Simulation summary

Calculations on Ni on the Rh site ($\mathrm{Ni_{Rh}}$) (site 1 of 3) in Sr$_{2}$LaRh$_{4}$Sb$_{3}$ (space group C222, no. 21) (1 in 12) with PBEsol yield an a of 6.456 Å, a b-axis lattice constant of 6.446 Å, a lattice parameter c of 10.86 Å, an average distance from the dopant site to its 4 nearest neighbors of 2.547 Å and an atomic volume change ΔΩ/Ω$_{0}$ of -0.267 %.
Calculations on SnSb$_{3}$ (space group Pmm2, no. 25) with r2SCAN yield an a of 4.323 Å, a b-axis lattice constant of 6.048 Å and a lattice parameter c of 4.701 Å.
Calculations on Tl on the In site ($\mathrm{Tl_{In}}$) (site 1 of 4) in In$_{4}$Ga$_{4}$Se$_{7}$Te (space group P1, no. 1) (1 in 8) with rVV10 yield an a of 4.032 Å, a b-axis lattice constant of 6.985 Å, a lattice parameter c of 16.97 Å, an average distance from the dopant site to its 4 nearest neighbors of 2.789 Å and an atomic volume change ΔΩ/Ω$_{0}$ of 0.277 %.
With r2SCAN, we obtain for P substituting for N in Zr3Zn3N (space group Fd-3m) (1 in 4) an a of 12.25 Å, an average distance from the dopant site to its 6 nearest neighbors of 2.468 Å and an atomic volume change ΔΩ/Ω$_{0}$ of 4.178 %.
In the lab, NaCd4As3 (R-3m) shows a = 4.455, c = 33.681 Å (200 K, diffraction). With r2SCAN, we obtain for NaCd$_{4}$As$_{3}$ (space group R$\bar{3}$m, no. 166) an a of 4.474 Å, a lattice parameter c of 34.00 Å, a mass per unit volume of 5.894 g/cm^3, an average distance from each atom to its closest neighbor of 2.742 Å and a closest atom–atom distance of 2.648 Å.
With r2SCAN, we obtain for N on the O site ($\mathrm{N_{O}}$) in SrCu$_{7}$O$_{12}$ (space group Im$\bar{3}$, no. 204) (1 in 24) an a of 7.259 Å, an average distance from the dopant site to its 3 nearest neighbors of 1.918 Å and an atomic volume change ΔΩ/Ω$_{0}$ of 0.230 %.
As measured, HfCo2 (Fd-3m) has a = 6.918 Å (C15 Cu2Mg type). Calculations on HfCo$_{2}$ (space group Fd$\bar{3}$m, no. 227) with r2SCAN yield an a of 6.789 Å.
Calculations on WMo$_{3}$Se$_{3}$Te$_{5}$ (space group P1, no. 1) with r2SCAN+rVV10 yield an a of 3.450 Å, a b-axis lattice constant of 5.976 Å and a lattice parameter c of 14.24 Å.